Calculated properties

Formula & Symmetry & Case & Method & Remark & Result & lab value \\
\hline
HfZrAg & I4mm & - & PET-MAD-S 1.6 (machine-learned potential) & - & bulk modulus B 100 GPa & - \\
Fe₅BGe₂ & I4/mcm, No. 140 & on the lattice of Fe5BSi2 & r2SCAN meta-GGA & - & elastic stiffness c13 154.5 GPa; elastic stiffness c33 393.5 GPa; elastic stiffness c44 84.68 GPa; largest single-site spin moment (m_max) 2.300 μB; ν_H 0.321; longitudinal wave velocity of the polycrystalline aggregate 6.691 km/s & - \\
TaMoS₄ & P6̄m2, No. 187 & - & r2SCAN+rVV10 & - & atomic volume 18.8 Å3/atom & - \\
Mo2InGaO8 & Imm2 & at 2.5 GPa & DFT (PBEsol) & - & total magnetic moment per atom 0.15 μB/atom & - \\
C₇H₁₀N₂O₂ & P1̄, No. 2 & at 6 GPa & HSE06+D3(BJ) & - & calculated band gap 5.54 eV & - \\
CuMgAlSe3 & Cm & - & SG4 & - & calculated minimum vertical band gap 0.733 eV & - \\
H₃GaNF₃ & Aem2, No. 39 & +0.75% biaxial strain in the (010) plane & DFT (PBEsol) & - & strain energy 0.008 meV/atom; mean in-plane normal stress in the tension-positive convention 0.569 GPa & - \\
CuNbO3 & C2/m & +4.5% uniaxial strain along [100], other dimensions held & r2SCAN meta-GGA & - & calculated minimum vertical band gap 1.206 eV & unstrained CuNbO3 (C2/m): smallest direct gap = 2.09 eV (powder, diffuse reflectance) \\
Sc4Ag4Te7Se & R3m & - & r2SCAN meta-GGA & doubtful: it includes the strain energy of another functional's geometry & ΔE_f -0.89 eV/atom & - \\
In₄La₃Ge₂ & C2/m, No. 12 & -3% biaxial strain in the (001) plane & DFT (PBEsol) & - & N(E) within ~0.2 eV of E_F 0.391 states/eV per atom; strain energy 27.78 meV/atom; mean in-plane normal stress in the tension-positive convention -5.954 GPa & - \\
GaS & R3̄m, No. 166 & -1.2% uniaxial strain along [11-20] & HSE06+D3 & - & calculated minimum vertical band gap 2.793 eV; m_h* (harmonic average over directions) 0.504 m_0; strain energy 1.536 meV/atom; uniaxial stress σ (positive in tension) -1.136 GPa & GaS (3-layer polytype, R-3m): band gap = 2.55 eV (film, room-temperature photoluminescence) \\
KAuCdS2 & P2/c & +1% uniaxial strain along [100] & GLLB-SC & - & electron effective mass 0.51 m_0 & - \\
HgCd4Se5 & I-4 & - & DFT-LDA & - & ΔE_f -0.46 eV/atom & - \\
Bi₄PbS₇ & Cm, No. 8 & - & HSE06 hybrid DFT & - & calculated minimum vertical band gap 1.363 eV & - \\
AlGeNO₂ & Imma, No. 74 & - & r2SCAN+rVV10 & - & atomic volume 9.3 Å3/atom & - \\
Au₃Pd₅Co₂Fe₂ & Cm, No. 8 & - & EAM (force field) & - & lowest ω_opt(Γ) (< 0 if imaginary) 52.83 1/cm & - \\